First-principles data

ordered Hf0.2Ti0.8N (R-3m), S replacing N (site 3 of 3), 20% S by r2SCAN → cell length a 3.084 Å, c lattice constant 39.91 Å, average distance from the dopant site to its 6 nearest neighbors 2.571 Å, relative change in volume per atom 10.36 %
AsAu3S3 (R3c) by PBEsol → cell length a 10.55 Å, c lattice constant 8.975 Å, density ρ 8.770 g/cc, average nearest-neighbor distance ⟨dNN⟩ 2.308 Å, mean separation ⟨d⟩ between arsenic and its 3 closest neighbors 2.347 Å
ordered ZnTe0.5Se0.5 (C2) by PBEsol → cell length a 5.864 Å, unit cell dimension b 5.864 Å, c lattice constant 5.843 Å, density ρ 5.576 g/cc, average nearest-neighbor distance ⟨dNN⟩ 2.507 Å, mean separation ⟨d⟩ between tellurium and its 4 closest neighbors 2.599 Å
zirconium carbide (P63/mmc), N replacing C, 1 in 16 by PBEsol → cell length a 3.852 Å, c lattice constant 4.665 Å, average distance from the dopant site to its 5 nearest neighbors 2.259 Å, relative change in volume per atom -0.599 %
β-silicon nitride by PBEsol → cell length a 7.627 Å, c lattice constant 2.911 Å, density ρ 3.177 g/cc, average nearest-neighbor distance ⟨dNN⟩ 1.737 Å, minimum distance between any two atoms 1.734 Å; vs expt.: a = 7.608, c = 2.911 Å (β), density = 3200 kg/m³ (β)
Bi2GeTe4 (R-3m), Sb replacing Te (3-fold site), 1 in 16 by rev-vdW-DF2 → cell length a 4.342 Å, c lattice constant 41.31 Å, average distance from the dopant site to its 3 nearest neighbors 3.035 Å, relative change in volume per atom -1.128 %
TaNbP2 (Imm2) by PBE → cell length a 3.333 Å, unit cell dimension b 3.346 Å, c lattice constant 11.42 Å
W2MoSi6 (C222) by LDA → cell length a 4.561 Å, unit cell dimension b 7.907 Å, c lattice constant 6.568 Å, density ρ 8.862 g/cc, average nearest-neighbor distance ⟨dNN⟩ 2.547 Å, minimum distance between any two atoms 2.541 Å
Co5Fe (P-6m2), Mn replacing Fe, 25% Mn by PBEsol (remark: doubtful) → cell length a 2.456 Å, c lattice constant 11.93 Å, average distance from the dopant site to its 12 nearest neighbors 2.450 Å, relative change in volume per atom -0.794 %
Fe2Si2Y (I4/mmm) by PBEsol → cell length a 3.917 Å, c lattice constant 9.441 Å; vs expt.: a = 3.923, c = 9.951 Å (powder X-ray diffraction)
MgO, (001) film, about 8 Å thick by LDA → cell length a 2.943 Å, average nearest-neighbor distance ⟨dNN⟩ 2.074 Å, thickness between the outermost atoms 6.292 Å
PdNiGeSi, (010) film, about 12 Å thick (on the ordered crystal's own axes) by PBE → cell length a 3.360 Å, unit cell dimension b 6.032 Å, average nearest-neighbor distance ⟨dNN⟩ 2.385 Å, thickness between the outermost atoms 10.63 Å
niobium diarsenide (C2/m) by PBE → cell length a 9.447 Å, unit cell dimension b 3.415 Å, c lattice constant 7.873 Å, density ρ 7.290 g/cc, average nearest-neighbor distance ⟨dNN⟩ 2.630 Å, conventional-cell β 119.4 degrees; vs expt.: a = 9.402, b = 3.395, c = 7.821 Å (powder X-ray diffraction, on the paper's own axes), density = 7.41 g/cm³ (monoclinic)
Cs2ClBr (P4/mmm), S substituting for Br, under +1.2% of biaxial strain in the (001) plane, 25% S by PBEsol → cell length a 4.203 Å, c lattice constant 8.297 Å, average distance from the dopant site to its 14 nearest neighbors 3.885 Å, relative change in volume per atom 0.239 %
ordered Sn0.5GeSi1.5N4 (Pm), Bi replacing Si (site 1 of 3), 1 in 6 by r2SCAN → cell length a 8.199 Å, unit cell dimension b 3.123 Å, c lattice constant 7.995 Å, average distance from the dopant site to its 4 nearest neighbors 2.151 Å, relative change in volume per atom 6.257 %
AlSiSr (P-6m2), Bi replacing Si, 1 in 8 by r2SCAN → cell length a 4.304 Å, c lattice constant 4.778 Å, average distance from the dopant site to its 3 nearest neighbors 2.697 Å, relative change in volume per atom 2.535 %
Bi2Mg2Sr (P-3m1), Sn replacing Bi, 16.7% Sn by PBEsol → cell length a 4.772 Å, c lattice constant 7.904 Å, average distance from the dopant site to its 4 nearest neighbors 2.870 Å, relative change in volume per atom -0.639 %
BiNb2SbS4 (P-3m1), P substituting for S (site 2 of 2), 1 in 16 by PBE → cell length a 3.387 Å, c lattice constant 17.45 Å, average distance from the dopant site to its 3 nearest neighbors 2.489 Å, relative change in volume per atom 0.123 %
dipotassium disulfide (P-62m), Br replacing S (site 2 of 2), 16.7% Br by PBE → cell length a 8.509 Å, c lattice constant 6.167 Å, average distance from the dopant atom to the nearest neighboring atom 3.083 Å, relative change in volume per atom 3.186 %
AsNb6P5 (C2), Ti replacing Nb (site 4 of 4), 16.7% Ti by PBE → cell length a 4.750 Å, unit cell dimension b 11.50 Å, c lattice constant 7.491 Å, average distance from the dopant site to its 6 nearest neighbors 2.544 Å, relative change in volume per atom -0.363 %
Co5Ir5Ru2 (P3m1) by PBEsol → cell length a 2.657 Å, c lattice constant 24.72 Å
N6Nb4TaTi (P3m1) by r2SCAN → cell length a 2.943 Å, c lattice constant 17.08 Å
silver plumbite (C2/c), N replacing O, 12.5% N by PBE → cell length a 8.810 Å, unit cell dimension b 9.187 Å, c lattice constant 6.220 Å, average distance from the dopant site to its 4 nearest neighbors 2.203 Å, relative change in volume per atom 0.304 %
cobalt antimony sulfide (P213) by PBE → cell length a 5.844 Å, density ρ 7.081 g/cc, average nearest-neighbor distance ⟨dNN⟩ 2.395 Å, minimum distance between any two atoms 2.329 Å; vs expt.: a = 5.844 Å (ullmannite type, high-pressure modification, 298 K), density = 7.08 g/cm³ (ullmannite type, high-pressure modification, 298 K, X-ray density)